Calculated properties

## Mn3Au4In (space group I4/mmm)
MACE-MPA-0 (machine-learned potential) results
remark: not the ground state; without LO-TO splitting
top optical phonon: 188 cm⁻¹

## RbLaS2 (space group R-3m, no. 166)
HSE06 results
elastic constant C33: 62.55 GPa
elastic constant C44: 20.50 GPa
Poisson's ratio (Hill average): 0.254
longitudinal speed of sound in a polycrystal: 4.266 km/s
transverse speed of sound in a polycrystal: 2.451 km/s
elastic Debye temperature: 258.7 K

## Ta2Cu2C (space group R-3m, no. 166)
r2SCAN results
density of states within about 0.2 eV of the Fermi level: 0.285 states/eV per atom
shear modulus (Hill average): 79.69 GPa
Young's modulus (Hill average): 209.5 GPa
elastic constant C11: 314.8 GPa
elastic constant C12: 150.3 GPa
elastic constant C13: 130.0 GPa

## MgHg2ZnS4 (space group R3m, no. 160)
PBEsol results
bulk modulus: 63 GPa

## PtCo3Ni (space group R3m, no. 160), uniaxially strained by +0.75% along [010]
EAM (force field) results
energy relative to the unstrained cell: 0.304 meV/atom
uniaxial stress, positive in tension: 1.091 GPa

## RuPd3 (space group Pm-3m, no. 221)
LDA results
energy of formation: 0.20 eV per atom

## Ir2NiCu2Al5 (space group Cm, no. 8)
r2SCAN results
density of states within about 0.2 eV of the Fermi level: 0.379 states/eV per atom

## C8H16N2O8S2 (space group P-1, no. 2), uniaxially strained by -1% along [001]
rVV10 results
volume: 9.0 Å³ per atom
experimental value: unstrained C8H16N2O8S2 (P-1): volume = 9.32 Å³/atom (295 K, diffraction)

## Ag2In3Bi (space group Fmm2)
PBEsol results
lowest optical phonon at the zone centre (negative if imaginary): 47.16 cm⁻¹

## C10H2CuF12O4 (space group P-1, no. 2), pressurized to 2 GPa
r2SCAN+D3(BJ) results
lattice constant a: 4.844 Å
density: 2.668 g/cm³
mean distance to the nearest neighbour: 1.298 Å
shortest distance from C to its first shell of neighbours: 1.073 Å
longest distance from C to its first shell of neighbours: 1.533 Å
experimental value: C10H2CuF12O4 (P-1): a = 5.428, b = 5.849 Å (100 K, crystal structure analysis, on the paper's own axes)

## RuCo3Pt2Ni2 (space group P-4m2, no. 115), pressurized to 4 GPa
LDA results
density of states within about 0.2 eV of the Fermi level: 1.409 states/eV per atom
spin polarisation near the Fermi level: -35.06 %
largest spin moment on one atom: 1.509 μB

## L12 Fe3Ge, uniaxially strained by +2% along [001]
LDA results
volume: 11.1 Å³ per atom
experimental value: unstrained Fe3Ge (P63/mmc): volume = 12.21 Å³/atom (diffraction)

## CrGa2Bi2 (space group Ibam, no. 72)
PBEsol results
volume: 22.1 Å³ per atom

## WCl6 (space group R-3, no. 148), pressurized to 3 GPa
r2SCAN+rVV10 results
volume: 21.9 Å³ per atom
experimental value: WCl6 (R-3) at ambient pressure: volume = 25.50 Å³/atom (diffraction)

## WRhNi2 (space group I4/mmm, no. 139)
PBEsol results
calculated band gap: 0.00 eV

## GaAl6NAs6 (space group Cm)
MACE-MPA-0 (machine-learned potential) results
shear modulus (Hill average): 31.31 GPa
Young's modulus (Hill average): 82.63 GPa
Poisson's ratio (Hill average): 0.319
Vickers hardness (empirical estimate): 4.728 GPa
longitudinal speed of sound in a polycrystal: 5.515 km/s
transverse speed of sound in a polycrystal: 2.841 km/s